Computed values

GGA-PBEsol gives Cr$_8$Co in I4/mmm, tetragonal (uniaxial strain ε = -2.4% along [100]) a c lattice constant of 2.836 Å, a volumetric mass density of 7.971 g/cm³, an average nearest-neighbor distance ⟨d$_{NN}$⟩ of 2.410 Å, a minimum first-shell distance around Cr of 2.395 Å, a first-shell Cr bond distance (max.) of 2.445 Å and an average transverse strain of 0.704 %. HSE predicts that KAgC$_2$ in P4$_2$/mmc, tetragonal (remark: doubtful: two programs disagree under PBEsol) has a c lattice constant of 7.603 Å. r²SCAN gives BaCa$_2$NP in P4/mmm, tetragonal (remark: doubtful) a c lattice constant of 5.338 Å. r²SCAN gives Zr$_2$W$_3$TiC$_6$ in P4mm, tetragonal (-1% isotropic strain within the (100) plane) a c lattice constant of 13.23 Å, a volumetric mass density of 10.72 g/cm³, an average nearest-neighbor distance ⟨d$_{NN}$⟩ of 2.171 Å, a minimum first-shell distance around Zr of 2.236 Å, a first-shell Zr bond distance (max.) of 2.263 Å and a strain component in the direction normal to (100) of 0.782 %. As measured, unstrained PtS2 (Cd(OH)2 type, P-3m1) has a = 3.543, c = 5.039 Å (293 K, X-ray powder diffraction). As measured, unstrained PtS2 (CdI2 type, P-3m1) has a density of 7.7 g/cm³ (single crystal, slightly Pt-deficient, hydrostatic weighing). HSE06+D3 predicts that 1T-PtS2 in P-3m1 (+1% biaxial strain in the (10-10) plane) has a c lattice constant of 5.172 Å, a volumetric mass density of 7.648 g/cm³, an average nearest-neighbor distance ⟨d$_{NN}$⟩ of 2.369 Å, a minimum first-shell distance around S of 2.369 Å, a first-shell S bond distance (max.) of 2.376 Å and a strain component in the direction normal to (10$\bar{1}$0) of -0.409 %. r²SCAN predicts that Mg$_2$ZrTiO$_6$ in R3, rhombohedral (+3% isotropic strain within the (11$\bar{2}$0) plane) has a c lattice constant of 14.41 Å, a volumetric mass density of 4.199 g/cm³, an average nearest-neighbor distance ⟨d$_{NN}$⟩ of 1.971 Å, a minimum first-shell distance around Ti of 1.884 Å, a first-shell Ti bond distance (max.) of 2.183 Å and a strain component in the direction normal to (11$\bar{2}$0) of -2.225 %. r²SCAN gives HfTi$_4$MoSi$_4$ in P4/m, tetragonal (uniaxial strain ε = +1.2% along [110]) a c lattice constant of 3.398 Å, a volumetric mass density of 6.223 g/cm³, an average nearest-neighbor distance ⟨d$_{NN}$⟩ of 2.512 Å, a minimum first-shell distance around Ti of 2.557 Å, a first-shell Ti bond distance (max.) of 2.701 Å and an average transverse strain of -0.339 %. r²SCAN+rVV10 gives PoSe$_2$ in R$\bar{3}$m, rhombohedral (uniaxial strain ε = +1% along [1$\bar{1}$00]) a c lattice constant of 37.18 Å, a volumetric mass density of 6.855 g/cm³, an average nearest-neighbor distance ⟨d$_{NN}$⟩ of 2.887 Å, a minimum first-shell distance around Se of 2.886 Å, a first-shell Se bond distance (max.) of 2.893 Å and an average transverse strain of -0.267 %. Experiment gives unstrained MoGe2 (β, I4/mmm) a = 3.313, c = 8.195 Å (X-ray diffraction). Experiment gives unstrained MoGe2 (β, MoSi2 type, I4/mmm) a density of 8.91 g/cm³ (X-ray). r²SCAN predicts that tetragonal molybdenum digermanide (uniaxial strain ε = +1.5% along [100]) has a c lattice constant of 8.173 Å, a volumetric mass density of 8.794 g/cm³, an average nearest-neighbor distance ⟨d$_{NN}$⟩ of 2.664 Å, a minimum first-shell distance around Mo of 2.706 Å, a first-shell Mo bond distance (max.) of 2.765 Å and an average transverse strain of -0.300 %. HSE06+D3 gives NaHTe in P4/nmm (remark: doubtful: two programs disagree under rev-vdW-DF2) a c lattice constant of 4.519 Å. HSE predicts that ScInS2 in P63/mmc (+0.5% biaxial strain in the (10-10) plane) has a c lattice constant of 15.02 Å, a volumetric mass density of 4.084 g/cm³, an average nearest-neighbor distance ⟨d$_{NN}$⟩ of 2.731 Å, a minimum first-shell distance around In of 3.162 Å, a first-shell In bond distance (max.) of 3.175 Å and a strain component in the direction normal to (10$\bar{1}$0) of -0.289 %. r²SCAN predicts that HfMn$_2$Ni$_9$ in P4/mmm, tetragonal (uniaxial strain ε = -0.75% along [100]) has a c lattice constant of 10.79 Å, a volumetric mass density of 9.685 g/cm³, an average nearest-neighbor distance ⟨d$_{NN}$⟩ of 2.504 Å, a minimum first-shell distance around Hf of 2.548 Å, a first-shell Hf bond distance (max.) of 2.624 Å and an average transverse strain of 0.273 %. r²SCAN predicts that YbPd2Pt in P4/mmm (remark: doubtful) has a c lattice constant of 4.017 Å, an average nearest-neighbor distance ⟨d$_{NN}$⟩ of 2.871 Å and a minimum first-shell distance around Yb of 2.871 Å. Experiment gives unstrained Ga2O3 (corundum, R-3c) a density of 6.44 g/cm³ (calculated from unit cell). Experiment gives unstrained Ga2O3 (α (corundum type), R-3c) a = 4.979, c = 13.429 Å (297 K, X-ray diffraction). HSE gives alpha-gallium oxide (+2.4% isotropic strain within the (10$\bar{1}$0) plane) a c lattice constant of 13.78 Å, a volumetric mass density of 6.251 g/cm³, an average nearest-neighbor distance ⟨d$_{NN}$⟩ of 1.929 Å, a minimum first-shell distance around O of 1.926 Å, a first-shell O bond distance (max.) of 2.132 Å and a strain component in the direction normal to (10$\bar{1}$0) of -1.793 %. r²SCAN+D3(BJ) gives Ti2Ta2S5Se3 in P3m1 (at 3 GPa) (remark: doubtful) a c lattice constant of 22.93 Å. r²SCAN predicts that Mg$_3$VNi$_4$ in R$\bar{3}$m, rhombohedral (uniaxial strain ε = -0.8% along [11$\bar{2}$0]) has a c lattice constant of 20.59 Å, a volumetric mass density of 5.679 g/cm³, an average nearest-neighbor distance ⟨d$_{NN}$⟩ of 2.473 Å, a minimum first-shell distance around Ni of 2.405 Å, a first-shell Ni bond distance (max.) of 2.974 Å and an average transverse strain of 0.246 %. rev-vdW-DF2 gives cobalt(III) chloride (CoCl$_3$) in R$\bar{3}$, rhombohedral (remark: doubtful) a c lattice constant of 16.74 Å. r²SCAN gives BaScB$_2$O$_6$ in R$\bar{3}$, rhombohedral (uniaxial strain ε = +1% along [1$\bar{1}$00]) a c lattice constant of 16.78 Å, a volumetric mass density of 3.786 g/cm³, an average nearest-neighbor distance ⟨d$_{NN}$⟩ of 1.593 Å, a minimum first-shell distance around Ba of 2.946 Å, a first-shell Ba bond distance (max.) of 3.392 Å and an average transverse strain of -0.364 %. r²SCAN gives Y$_4$PdAu$_2$Zn in R$\bar{3}$m, rhombohedral (uniaxial strain ε = +2% along [11$\bar{2}$0]) a c lattice constant of 24.52 Å, a volumetric mass density of 8.421 g/cm³, an average nearest-neighbor distance ⟨d$_{NN}$⟩ of 3.020 Å, a minimum first-shell distance around Pd of 2.992 Å, a first-shell Pd bond distance (max.) of 3.104 Å and an average transverse strain of -0.618 %. In the lab, unstrained ErTi2Ga4 (YbMo2Al4 type, I4/mmm) shows a = 6.706, c = 5.47 Å (powder diffraction). GGA-PBEsol predicts that ErTi$_2$Ga$_4$ in I4/mmm, tetragonal (+1% isotropic strain within the (001) plane) (remark: doubtful: the cell may not be fully relaxed) has a c lattice constant of 5.301 Å, a minimum first-shell distance around Er of 2.889 Å, a first-shell Er bond distance (max.) of 2.889 Å and a strain component in the direction normal to (001) of -1.216 %. Measurements on unstrained YCuO2 (P63/mmc) find a = 3.522, c = 11.42 Å (powder). r²SCAN gives 2H-YCuO2 in P63/mmc (-1.2% biaxial strain in the (10-10) plane) a c lattice constant of 11.23 Å, a volumetric mass density of 5.061 g/cm³, an average nearest-neighbor distance ⟨d$_{NN}$⟩ of 1.918 Å, a minimum first-shell distance around Cu of 1.802 Å, a first-shell Cu bond distance (max.) of 1.802 Å and a strain component in the direction normal to (10$\bar{1}$0) of 1.024 %. As measured, unstrained Cu2HgGeS4 (low-temperature tetragonal, I-42m) has a density of 5.5339 g/cm³ (calculated from X-ray cell). As measured, unstrained Cu2HgGeS4 (stannite, I-42m) has a = 5.49, c = 10.55 Å (300 K). HSE gives stannite Cu$_2$HgGeS$_4$ in I$\bar{4}$2m, tetragonal (-1% isotropic strain within the (100) plane) a c lattice constant of 10.49 Å, a volumetric mass density of 5.481 g/cm³, an average nearest-neighbor distance ⟨d$_{NN}$⟩ of 2.298 Å, a minimum first-shell distance around Hg of 2.558 Å, a first-shell Hg bond distance (max.) of 2.558 Å and a strain component in the direction normal to (100) of 1.219 %. r²SCAN gives La$_4$Pb$_2$O in I4/mmm, tetragonal (uniaxial strain ε = -3.6% along [100]) a c lattice constant of 18.34 Å, a volumetric mass density of 7.787 g/cm³, an average nearest-neighbor distance ⟨d$_{NN}$⟩ of 2.904 Å, a minimum first-shell distance around La of 2.344 Å, a first-shell La bond distance (max.) of 4.070 Å and an average transverse strain of 1.256 %. Experimentally, unstrained CuInS2 (chalcopyrite, I-42d) has c = 11.141 Å. Experimentally, unstrained CuInS2 (roquesite, I-42d) has a density of 4.78 g/cm³ (calculated from cell, X-ray cell). GGA-PBEsol gives chalcopyrite copper indium sulfide (uniaxial strain ε = +2% along [100]) a c lattice constant of 10.96 Å, a volumetric mass density of 4.826 g/cm³, an average nearest-neighbor distance ⟨d$_{NN}$⟩ of 2.337 Å, a minimum first-shell distance around Cu of 2.286 Å, a first-shell Cu bond distance (max.) of 2.288 Å and an average transverse strain of -0.791 %.